Ge5Te6 (R-3m) / r2SCAN+rVV10 / density ρ 6.31 g/cm3 / energy above the convex hull of competing phases 24 meV per atom / cohesive energy (E_coh) 3.25 eV per atom / total density of states (TDOS) at E_F 0.50 per eV per atom
AgGa5Se4S4 (P-42m) / r2SCAN+rVV10 / density ρ 4.64 g/cm3 / energy above the convex hull of competing phases 13 meV per atom / cohesive energy (E_coh) 3.63 eV per atom
stannite Cu2CdSiTe4 / HSE06 with spin-orbit coupling where it matters, over all directions / conduction-band effective mass 0.25 mₑ
WC-type ZrTe / r2SCAN+rVV10 / plasma frequency along the a axis 0.92 eV / plasma frequency along the b axis 0.92 eV / Drude plasma frequency for E ∥ c 1.15 eV / largest principal plasma frequency 1.15 eV
Fe3Ge (Pm-3m) / G0W0 from PBEsol / τ_e at 2 eV (G₀W₀, PBEsol starting point) 2.1 fs / inelastic mean free path λ for electrons at 2 eV from one-shot GW with a PBEsol starting point 0.9 nm / inelastic mean free path λ for electrons at 5 eV from one-shot GW with a PBEsol starting point 1.2 nm / hole lifetime at 2 eV (G0W0 on PBEsol) 3.4 fs / hole inelastic mean free path at 2 eV (G0W0 on top of PBEsol) 0.5 nm / ratio of majority-spin to minority-spin electron inelastic mean free paths at 2 eV (G0W0 on PBEsol) 11.9
α-Mg2V2O7(010) / r2SCAN+rVV10 / ionization energy 8.45 eV
Pt2Te3 (R-3m) / rev-vdW-DF2 / V/N 24.2 Å^3/atom; vs experimental value: volume 23.54 Å³/atom (diffraction)
MoOs3 (P63/mmc) / G0W0 from r2SCAN / inelastic lifetime τ of 2 eV electrons in the G0W0 approximation 11.6 fs / electron IMFP at 2 eV (G0W0) 6.1 nm / electron IMFP at 5 eV (G0W0) 1.8 nm / hot-hole lifetime at 2 eV (G0W0) 7.0 fs / G0W0 hole inelastic mean free path at 2 eV 2.5 nm